DFT results

Compound; Symmetry; Theory; Remark; Theoretical energy gap [eV]; experimental value
GaAg2SrGe; Imm2; DFT-r2SCAN; -; 0.00; -
K3NdSm2Se6; C2/m; DFT-HSE06; 4f levels left out; 2.64; -
C30H38N4O6S2; P-1; r2SCAN+rVV10; -; 3.45; -
cubic perovskite potassium vanadium trifluoride; -; DFT-HSE06; -; 3.69; -
C20H30N8O8; P-1; DFT-HSE06; -; 3.12; -
CaEu2B2O6; C2/m; DFT-HSE06; -; 2.15; -
La2NiRuO6; R-3; DFT-HSE06; -; 1.85; -
Ca2AlNbO6; P21/c; DFT-HSE06; -; 5.10; -
Pa2SrSe5; I4/mcm; DFT-HSE06; -; 0.68; -
BeCaTeO5; C2/c; DFT-HSE06; -; 4.58; -
Pd4Zr2HfSb4; I-42m; DFT-r2SCAN; -; 0.68; -
CdI2-type nickel ditelluride; -; DFT-HSE06; -; 0.00; band gap 0 eV (a metal, no gap)
PuTl3Br2Cl6; C2/m; DFT-HSE06; -; 0.10; -
ordered Hg0.8Zn0.2Te; R3m; DFT-HSE06; -; 0.23; -
Ru4MnV5; P4/mmm; DFT-r2SCAN; -; 0.00; -
OsAgNaBr6; P-31c; r2SCAN+rVV10; -; 0.27; -